Calculations on the (100) face of monoclinic hafnium titanate (HfTiO4) [C2/m] (5.0 Å slab) with GGA-PBEsol yield a calculated smallest direct gap of 2.441 eV. Calculations on the (11-20) surface of Cd2SeTe [P3m1] (6.8 Å film) with GGA-PBE yield a calculated smallest direct gap of 1.665 eV. With rSCAN, we obtain for an atomically thin sheet of monoclinic TiHfN2Cl2 [P21/m] (1L) a calculated smallest direct gap of 1.438 eV. Calculations on the (11-20) face of rhombohedral ZnHgSeTe [R3m] (6.5 Å slab) with HSE yield a calculated smallest direct gap of 1.804 eV. Calculations on the (11-20) surface of In2AsSb [P3m1] (8.9 Å film) with HSE yield a calculated smallest direct gap of 1.518 eV. In the lab, InAs0.50Sb0.50 (alloy, zinc blende, F-43m) shows a band gap of 0.11 eV (film, 5 K, magneto-infrared transmission). Calculations on the (110) face of tetragonal In2PAs [I-42d] (8.6 Å slab) with optB88-vdW yield a calculated smallest direct gap of 1.033 eV. Calculations on the (110) face of zinc-blende SiGe (7.8 Å layer with hydrogen surface passivation) with GGA-PBEsol yield a calculated smallest direct gap of 1.142 eV. With GGA-PBEsol, we obtain for trigonal Al3In3SbP2As3 [P31m] a calculated smallest direct gap of 0.726 eV.